DFT results

compound	space group	case	method	remark	result	measured
hexagonal Ge$_3$Sc$_5$	P6$_3$/mcm, No. 193	Ag-for-Sc substitution (15-fold site), sublattice concentration 1/20	HSE12s	-	density of states within about 0.4 eV of the Fermi level 0.434 states/eV per atom	-
orthorhombic Bi$_2$LaSb$_2$(100) surface	Cmcm, No. 63	film thickness 9.0 Å	DFT (PBEsol)	-	surface energy 0.63 J/m²	-
trigonal F$_6$MoNa$_2$	P-31m, No. 162	neutral Mo-on-Na antisite, relative to the pure elements, supercell of 27 atoms	DFT (PBEsol)	-	formation energy 4.82 eV	-
Ta2Nb6AsP7	Pm	neutral Nb vacancy (site 6 of 6), 32-atom cell, from the pure elements	optB88-vdW	doubtful: it includes the strain energy of another functional's geometry	formation energy 4.02 eV	-
trigonal CdPb$_2$STe$_2$(11-20) surface	P-3m1, No. 164	film thickness 6.5 Å	DFT (PBEsol)	-	ionization potential 4.56 eV	-
hexagonal Fe$_3$Si	P6$_3$/mmc, No. 194	In-for-Si substitution, with 16.7% indium	DFT (PBEsol)	-	density of states within about 0.4 eV of the Fermi level 0.973 states/eV per atom; spin polarisation near the Fermi level -16.08 %; net spin moment of the cell 34.9 μB; largest spin moment on one atom 2.016 μB	-
Ta2SnO6	C2/m	-	MACE-MPA-0 (machine-learned potential)	-	volume 15.0 Å³ per atom	Ta2SnO6 (Cc): volume = 12.85 Å³/atom (diffraction)
orthorhombic OSiSr$_3$(001) surface	Pnma, No. 62	film thickness 3.5 Å	AM05	-	ionization potential 1.32 eV	-
rhombohedral AgIrLa$_2$(11-20) surface	R-3m, No. 166	film thickness 6.3 Å	SG4	-	density of states within about 0.2 eV of the Fermi level 0.706 states/eV per atom	-
wolframite-type GaNbO$_4$(001) surface	-	film thickness 4.9 Å	hybrid DFT (HSE06)	-	mean distance to the nearest neighbour 1.846 Å; distance between the film's outermost nuclei 4.083 Å; shortest distance between two atoms 1.795 Å	-
Cu2CdGeTe4	I-42m	Mn substituting for Cd, 1 in 5	PET-OMat-S (machine-learned potential)	-	substitution energy 0.66 eV	-
cubic Ac$_2$AlO$_6$V	Fm-3m, No. 225	Pb-for-Al substitution, sublattice concentration 1/4	DFT (PBEsol)	doubtful: the cell isn't fully relaxed	density of states within about 0.4 eV of the Fermi level 0.349 states/eV per atom; spin polarisation near the Fermi level 89.41 %; net spin moment of the cell 8.592 μB; largest spin moment on one atom 1.793 μB	-
Sn3GeSi2	I-4m2	neutral Sn-on-Ge antisite, 30-atom cell, from the pure elements	hybrid DFT (HSE06)	doubtful: it includes the strain energy of another functional's geometry	formation energy 0.15 eV	-
orthorhombic As$_5$Ga$_6$P	Pmm2, No. 25	Fe-for-Ga substitution (site 1 of 4), sublattice concentration 1/24	DFT (r2SCAN)	-	net spin moment of the cell 5 μB; largest spin moment on one atom 3.559 μB	-
tetragonal Ga$_4$Pt$_3$SnSr$_2$	P-4m2, No. 115	neutral Ga vacancy (site 1 of 3), relative to the pure elements, supercell of 30 atoms	SOGGA	doubtful: it includes the strain energy of another functional's geometry	formation energy 2.17 eV	-
K5Na3O4	Imm2	-	DFT (r2SCAN)	-	formation energy -1.18 eV per atom	-
tetragonal AgTi$_4$Zn(110) surface	P4/mmm, No. 123	film thickness 8.3 Å	BEEF-vdW	-	density of states within about 0.2 eV of the Fermi level 1.607 states/eV per atom	-
cubic Co	Fm-3m, No. 225	Sc at a substitutional site, sublattice concentration 1/27	GAM	doubtful	net spin moment of the cell 45.06 μB	-
RbNiBr3	P63/mmc	(11-20) surface, 14.5 Å film	DFT (PBEsol)	not the ground state	computed band gap 0.43 eV	-
monoclinic ordered In$_{0.5}$Ga$_{0.5}$S	C2/c, No. 15	-	DFT (r2SCAN)	-	transverse speed of sound in a polycrystal 1.591 km/s; elastic Debye temperature 181.3 K	-
hexagonal AlLa$_3$MnS$_7$	P6$_3$, No. 173	-	DFT (PBEsol)	not the ground state	largest spin moment on one atom 4.176 μB	-
trigonal AsKO$_6$Se(11-20) surface	P312, No. 149	film thickness 9.7 Å	MS-B86bl	-	ionization potential 7.10 eV	-
Ba5Bi2O2	C2/m	-	PBEsol+D3	-	mean electron effective mass 0.15 electron masses	-
trigonal BiBr$_6$CsGe(11-20) surface	P312, No. 149	film thickness 10.9 Å	DFT (PBEsol)	-	computed band gap 2.69 eV	-
triclinic CGeSi$_6$Sn$_4$	P1, No. 1	Sb-for-Sn substitution (site 2 of 4), sublattice concentration 1/12	r²SCAN+D3(BJ)-ATM	doubtful: it includes the strain energy of another functional's geometry	substitution energy 0.53 eV	-
orthorhombic Cu$_3$Ga$_4$InO$_8$	Pmm2, No. 25	Zn-for-Ga substitution (site 1 of 2), sublattice concentration 1/8	vdW-DF2	-	substitution energy 0.93 eV	-
rhombohedral Ga$_8$Ni$_6$Zn(10-11) surface	R-3, No. 148	film thickness 11.1 Å	hybrid DFT (HSE06)	doubtful: it includes the strain energy of another functional's geometry	surface energy 1.69 J/m²	-
monoclinic In$_2$O$_3$	C2/m, No. 12	-	r²SCAN+rVV10	doubtful: it includes the strain energy of another functional's geometry	formation energy -1.85 eV per atom	In2O3 (Ia-3): formation enthalpy = -1.93 eV/atom (298 K)
tetragonal BiTi$_2$(100) surface	I4/mmm, No. 139	film thickness 10.2 Å	PET-MAD-S 1.6 (machine-learned potential)	-	surface energy 1.37 J/m²	-
hexagonal perovskite Ba$_5$Nb$_4$O$_{15}$	-	Au-for-Nb substitution (6-fold site), sublattice concentration 1/4	SG4	-	computed gap between filled and empty levels 1.525 eV	-
VPd2Ag	P4/mmm	-	DFT (r2SCAN)	-	computed band gap 0.00 eV	-
triclinic Ag$_2$BeS$_3$SnTe	P1, No. 1	-	r²SCANh	doubtful: it includes the strain energy of another functional's geometry	energy of mixing from BeAg2SnS4 and BeAg2SnTe4 in the I-4 structure 22.24 meV/atom	-